| compound | space group | case | method | result | measured |
|---|---|---|---|---|---|
| cubic Ti₈CaSr₇O₂₄ | Pm3̄m | (111) in-plane biaxial strain of +0.5% | rigid-ion Morse (force field) | volume per atom 12.1 Å³ per atom | - |
| rhombohedral ordered Ga₀.₂Al₀.₈As | R3m | - | PET-OMat-S (machine-learned potential) | lowest ω_opt(Γ) (< 0 if imaginary) 47.71 cm-1 | - |
| Sm3NiHg10 | Pmmm | - | DFT (PBE) | volume per atom 24.2 Å³ per atom | - |
| zinc-blende GaAs | - | - | optB88-vdW | volume per atom 24.1 Å³ per atom | volume 22.59 Å³/atom (diffraction) |